Simulation summary

Formula	Space group	Case	Functional	Volume [Å³/atom]	experiment
Cu3As (copper(I) arsenide)	P6_3/mmc, No. 194	no spin	r2SCAN+rVV10	14	Cu3As (P-3c1): volume 13.48 Å³/atom (diffraction)
W2B (tungsten hemiboride)	Fddd, No. 70	-	r2SCAN	12	W2B (I4/mcm): volume 12.26 Å³/atom (diffraction)
HfY3SrN5	C2/c, No. 15	-	r2SCAN	15	-
MgPtSn2	Imm2	-	r2SCAN	25	-
BaMgSe2	Pnma	-	r2SCAN+rVV10	28	-
Ge3Sb4	P-43m	-	r2SCAN+D4	29	-
LaAlO3 (lanthanum aluminum oxide)	C2/c, No. 15	-	r2SCANh	14	LaAlO3 (Pm-3m): volume 11.08 Å³/atom (diffraction)
OsLaO4	P2_1/c, No. 14	-	r2SCAN	13	-
Sr5Ba2NaKSi16	P1, No. 1	no spin	r2SCAN	27	-
WTiO5	P-1, No. 2	-	r2SCAN+rVV10	12	-
ilmenite sodium metaantimonate	-	-	LAK	13	volume 12.92 Å³/atom (diffraction)
BaSr2Mn2Si4O14	C2	-	r2SCAN+U	13	volume 12.64 Å³/atom (diffraction)
Li3SrGaSe4	Pca21	-	r2SCAN	25	-
GaPtIr2Mn4	Imm2, No. 44	-	r2SCAN	14	-
Ta3AlN6	R3, No. 146	-	r2SCAN	11	-
Ni2NbHf	R3m, No. 160	-	r2SCAN	15	-
SrRhN2	P4/mmm	-	r2SCAN	18	-
Ba2HfNbTe6	P1	-	r2SCAN	35	-
Sr2FeAuS4	Cmc21	-	r2SCAN	26	-
MnYSr2O5	P4/nmm, No. 129	-	r2SCAN+U	14	-
HfMnBi2S6	C2/m, No. 12	-	r2SCAN+rVV10	23	-
PtTaTe3	C2/m, No. 12	-	r2SCAN+rVV10	26	-
Al8RuFe3	P4_2/mnm, No. 136	-	r2SCAN	13	-
Pd2HfTaSe6	P-3m1	-	r2SCAN+rVV10	22	-
ScLa2N3	P3, No. 143	-	r2SCAN	16	-
NiCu3O5	P6_3/mmc, No. 194	-	r2SCAN+U	10	-
As4Te2S4	I41/amd	-	r2SCAN+rVV10	37	-
CoGeMoSe6	P1, No. 1	-	r2SCAN+rVV10	22	-
Fe2PdS4	I4/m	-	r2SCAN+rVV10	21	-
Cs2ErGaBr6	P21/c	-	r2SCAN	38	-
MoMn2MgO6	R-3, No. 148	-	r2SCAN+U	11	-
NbFeAgLiO5	Cmc2_1, No. 36	-	r2SCAN	12	-